We ran HSE06 on trigonal GeBi4STe6 [P-3m1] (remark: doubtful: it includes the strain energy of another functional's geometry) and found that its heat of formation is -0.23 eV/atom. When rhombohedral InGa6N7 (indium gallium nitride) [R3m] is calculated with revPBE0+SOC, the calculated smallest direct gap is 2.585 eV. We ran TASK on orthorhombic Cd2Zn3S3Se2 [Imm2] (+1% (010) biaxial strain) and found that its calculated Eg is 2.65 eV. We ran r2SCAN on tetragonal Ag2LaSi2 (silver lanthanum silicide) [P4/mmm] and found that its mean atomic volume is 19.9 Å^3/atom. In experiments on Ag2LaSi2 (I4/mmm), the volume is 19.63 Å³/atom (diffraction). When VTiSiC3 [P3m1] (at 6 GPa) is calculated with r2SCAN, the mean density of states in a window of roughly ±0.2 eV centred on EF is 0.390 states/eV per atom. When MgCoSb [F-43m] is calculated with HSE06, the incompressibility is 100 GPa. We ran r2SCAN+D3(BJ) on trigonal WSSe [P-3m1] (-1.6% (0001) biaxial strain) and found that its strain energy is 8.869 meV/atom and its direction-averaged in-plane stress σip (positive for tension) is -4.662 GPa. We ran PET-OMat-S (machine-learned potential) on orthorhombic BaCaIrAgN [Imma] ((001) in-plane biaxial strain of +1%, no out-of-plane cell relaxation) (remark: without LO-TO splitting) and found that its highest optical phonon frequency at Γ is 762 1/cm. We ran HSE06 on tetragonal Cs2CaMgAs2 (cesium calcium magnesium arsenide) [P-4m2] (remark: doubtful) and found that its mh* (harmonic average over directions) is 1.766 m_0. When orthorhombic Na2CuSiS2Se2 [Fmm2] is calculated with PET-OMAD-S (machine-learned potential), the minimum optical phonon frequency ω_min at the Γ point (imaginary modes negative) is 69.54 1/cm. When monoclinic MgHg2S3 (magnesium mercury sulfide) [Cm] is calculated with SOGGA, the mean atomic volume is 24.2 Å^3/atom. We ran r2SCAN+D3(BJ) on rhombohedral cadmium metastannate and found that its mean atomic volume is 12.9 Å^3/atom. We ran r2SCAN on trigonal barium disilicide [P-3m1] (under an applied pressure of 2 GPa) and found that its phonon-limited in-plane resistivity ρab at 300 K is 23.60 uOhm cm, its c-axis electron-phonon resistivity at 300 K is 42.97 uOhm cm, its electron-phonon coupling constant λ is 0.366 and its conduction-electron mean free path at 300 K is 9.107 nm. We ran PET-MAD-S 1.6 (machine-learned potential) on pyrite-type platinum pernitride (+0.8% (001) biaxial strain) and found that its mean atomic volume is 9.5 Å^3/atom. When orthorhombic intermetallic K2LiBi [Cmcm] is calculated with MACE-MPA-0 (machine-learned potential), the incompressibility is 12 GPa. We ran r2SCAN on orthorhombic intermetallic Ta2AlSn3 [Fmm2] and found that its theoretical density is 9.309 g/cc, its mean distance to the closest neighbouring atom is 2.861 angstrom, its unit cell dimension a is 5.578 angstrom, its b is 9.700 angstrom, its lattice constant c is 9.825 angstrom and its mean nearest-neighbour (NN) distance of tin for a coordination number of 15 is 3.379 angstrom.